DFT results

We ran revPBE on Ba3ZnSb2O9 [P63/mmc] and found that its atomic volume is 15.3 Å^3/atom. Experiment gives it a volume of 14.29 Å³/atom (diffraction).
We ran rVV10 on Ba2B10O17 [P-1] and found that its atomic volume is 10.8 Å^3/atom. Measurements on it find a volume of 10.64 Å³/atom (296 K, diffraction).
We ran revPBE on rock-salt TbN and found that its unit cell dimension a is 4.973 Å. In experiments on it, a = 4.933 Å (diffraction).
We ran rVV10 on A15 V3Si and found that its total magnetic moment per atom is 0.00 μ_B/atom.
When B1 SrO is calculated with optB88-vdW, the unit cell dimension a is 5.165 Å. Experimentally, it has a = 5.156 Å (cubic).
When tetragonal scheelite BiVO4 [I41/a] is calculated with BEEF-vdW, the E_form is -1.98 eV/atom.
We ran HSE06+D3 on Li3NiCoMnO6 [C2] (remark: the highest polar mode's) and found that its ω_TO(Γ) is 649 cm^-1.
When scheelite-type SrMoO4 is calculated with optB88-vdW (remark: without LO-TO splitting), the highest-frequency Γ mode without LO–TO splitting is 869 cm^-1. Measurements on SrMoO4 (I41/a) find a highest zone-centre phonon of 887 cm⁻¹ (powder, Raman).
We ran BLYP on Nb3Ir [Pm-3n] and found that its total magnetic moment per atom is 0.00 μ_B/atom.
When cubic Dy2O3 (with r2SCAN cell and atomic positions) is calculated with HSE (remark: 4f levels left out), the calculated band gap is 5.50 eV. As measured, it has a band gap of 5.0 eV.
When NbCo3 [P63mc] is calculated with r2SCAN+D3, the total magnetic moment per atom is 1.18 μ_B/atom. Experimentally, NbCo3 (C15, Fd-3m) has a saturation moment per atom of 0.128 μB.
When InCl3 [C2/m] is calculated with BEEF-vdW, with its ensemble's spread, the E_form is -1.25 eV/atom. As measured, it has a formation enthalpy of -128.4 kcal/mol (298 K).
When rock-salt CaSe [Fm-3m] is calculated with rev-vdW-DF2, the ω_TO(Γ) is 182 cm^-1. When it is measured, the zone-centre TO phonon is 168 cm⁻¹.
We ran optB88-vdW on beta-Ba2TiO4 and found that its unit cell dimension a is 6.146 Å, its b-axis lattice constant is 7.686 Å, its lattice parameter c is 11.868 Å and its unit-cell angle β is 117.49 deg.
When MgS [F-43m] is calculated with r²SCAN, the unit cell dimension a is 5.654 Å. As measured, it has a = 5.62 Å (zincblende).
When B2 YMg [Pm-3m] is calculated with SCAN, the unit cell dimension a is 3.802 Å. As measured, YMg (Pm-3m) has a = 3.8 Å (cubic, phase in as-cast multiphase Mg-Ca-Mn-Zr-Y alloy, XRD).